DFT results

(100)-oriented tetragonal Hf1 Ir8 surface in I4/mmm, 8.2 Å film; PBEsol; DOS within ~0.2 eV of E$_{F}$: 1.336 states/eV per atom
monoclinic Hf4 Se10 Zr1 in C2/m; MS1; computed maximum bandgap in the neighbourhood of the Fermi energy: 0.674 eV; computed HOMO-LUMO energy gap ΔE$_{HL}$: 0.674 eV
(11-20)-oriented hexagonal Cs1 Po1 surface in P6$_{3}$/mmc, 12.4 Å film; PBEsol; surface energy per unit area: 0.21 J m⁻²
(10-11)-oriented hexagonal Ca5 Pb3 surface in P6$_{3}$/mcm, 7.8 Å film; HSE12s (remark: doubtful: it includes the strain energy of another functional's geometry); surface energy per unit area: 0.66 J m⁻²
(001)-oriented orthorhombic Al2 Cu1 Pd6 surface in Fmmm, 6.1 Å film; PET-MAD-S 1.6 (machine-learned potential); surface energy per unit area: 1.64 J m⁻²
La2FeSnO6 in R-3; HSE06 (remark: not the ground state); total magnetic moment per atom: 0.40 Bohr magnetons per atom
Ir4YBiO12 in C2/m; HSE06 (remark: doubtful: the cell isn't fully relaxed); mean atomic volume: 12.6 A^3/atom
(100)-oriented tetragonal As3 Ga4 In1 P2 surface in I-4m2, 8.0 Å film; HISS; computed band gap E$_{g}$: 1.92 eV
Sc2Ir5B2Si in P4/mbm, neutral Sc vacancy, 40-atom cell; MVS; DOS within ~0.4 eV of E$_{F}$: 0.243 states/eV per atom
rhombohedral B2 Ca1 O6 Si1 in R-3; r2SCAN+D4 (remark: doubtful: it includes the strain energy of another functional's geometry); enthalpy of formation: -2.97 eV/atom
(110)-oriented cubic Mo1 Nb2 Ti1 surface in F-43m, 4.5 Å film; r2SCAN; surface energy per unit area: 2.25 J m⁻²
orthorhombic Ir1 Mo3 Ta4 in Pmmm, hafnium dopant on a tantalum site (next to 4 Ir and 4 Mo), 12.5% Hf; r2SCAN (remark: doubtful: the average over energy may be far from the value at the Fermi level itself, and can even change the other way); DOS within ~0.4 eV of E$_{F}$: 0.548 states/eV per atom
Rh2Ga2Ge in P-3m1, (10-10) surface, 14.3 Å film; LDA (remark: doubtful: it includes the strain energy of another functional's geometry); surface energy per unit area: 1.74 J m⁻²
Ag2CdSiS2Se2 in Fmm2, (110) surface, 8.5 Å film; optPBE-vdW; ionization potential: 5.74 eV
Ruddlesden-Popper Ba2SnO4 in I4/mmm; rigid-ion Morse (force field); mean atomic volume: 16.4 A^3/atom [experimental value: volume = 16.17 Å³/atom (diffraction)]
monoclinic Se4 Ti1 Zr1 in P2/m, gallium dopant on a titanium site, 1 in 4; GAM (remark: doubtful: it includes the strain energy of another functional's geometry); substitution energy: 2.09 eV